Calculated properties

Crystal	Space group	Case	Functional	Remark	Volume [Å³/atom]	expt.
Hf2ZrGeO8	Amm2, orthorhombic	-	SevenNet-l3i5 (machine-learned potential)	-	11.4	-
rock-salt HfC	-	-2% [001] uniaxial strain	TPSS	-	12.3	-
MgNi6Ge6	P6/mmm, hexagonal	-	DFT-PBE	-	13.6	-
PbGa	I-4m2, tetragonal	-	SCAN	-	25.2	-
La3InC	Pm-3m, cubic	-	PET-MAD-S 1.6 (machine-learned potential)	-	28.2	-
CdZnSSe	P3m1, trigonal	-	Stillinger-Weber (force field)	-	23.6	-
vacancy-ordered double perovskite Rb2SnCl6	-	-1.5% [110] uniaxial strain	DFT (r2SCAN)	-	29.1	unstrained Rb2SnCl6 (Fm-3m): volume = 28.94 Å³/atom (diffraction)
MnFe2Pd3Ni6	Pmm2, orthorhombic	+2.4% isotropic strain within the (001) plane	PET-OMat-S (machine-learned potential)	-	12.6	-
Se	C2/m	at 4.5 GPa	DFT (r2SCAN)	-	21.4	Se (P21/c) at ambient pressure: volume = 30.13 Å³/atom (diffraction)
AlB2N2P	Cm, monoclinic	-	DFT (LDA)	-	12.9	-
rhombohedral Sb	R-3m	-	PET-OMat-S (machine-learned potential)	-	32.0	volume = 29.99 Å³/atom (78 K, diffraction)
KAlTi2O6	P4/mmm, tetragonal	-	DFT-PBE	-	11.5	-
AsTe	P63/mmc, hexagonal	starting from the wurtzite structure	r2SCAN+D3(BJ)	-	30.9	-
CoRuGeSi	Pmn21, orthorhombic	-	DFT-PBE	doubtful	13.7	-
wurtzite ZnSe	P63mc	-	DFT (LDA)	-	21.7	volume = 22.39 Å³/atom (diffraction)
rock-salt GaTe	-	-	DFT (LDA)	-	23.8	GaTe (C2/m): volume = 29.94 Å³/atom (diffraction)
GeSiO4	P21, monoclinic	-	DFT-PBEsol	-	15.6	-
BePdF6	R-3, rhombohedral	-	DFT-PBE	-	10.6	-
SrPbIr2O6	Pmn21, orthorhombic	-	SevenNet-l3i5 (machine-learned potential)	-	12.8	-
VPd3Ni2SiGe2	Pm	-1.2% biaxial strain in the (001) plane	DFT-PBEsol	-	13.4	-
Mg2SnGeO6	R3, rhombohedral	-	MACE-MPA-0+D3(BJ) (machine-learned potential)	-	10.5	-
HfPd5	F-43m, cubic	-	DFT-PBE	-	16.5	-
Mg3CdZn2O6	Cm	-2% biaxial strain in the (001) plane	DFT-PBE	-	12.7	-
Mn3SSe2	C2/m	+1.5% biaxial strain in the (010) plane	MACE-MPA-0 (machine-learned potential)	-	19.5	-
MgZn4O5	Cm, monoclinic	-2.4% isotropic strain within the (100) plane	DFT-PBE	-	12.1	-
NiAs-type TiSb	-	+2% [0001] uniaxial strain	DFT-PBEsol	-	21.3	unstrained TiSb (P63/mmc): volume = 22.91 Å³/atom (diffraction)
Cd2Hg2STe3	Pm	-	PBE+D3(BJ)	-	32.4	-
Pb4SnSe5	I4/mmm	-1.6% uniaxial strain along [001]	GFN1-xTB (tight binding)	-	24.8	-
α-quartz GeO2	-	-	rigid-ion Morse (force field)	-	16.6	volume = 13.54 Å³/atom (298 K, diffraction)
TiIr2Al3	P-3m1, trigonal	-	DFT-PBE	-	15.2	-
Au2VCS	P-6m2	-	BLYP	-	18.2	-
Cd4Zn3Se7	Imm2, orthorhombic	-	TPSS	-	26.6	-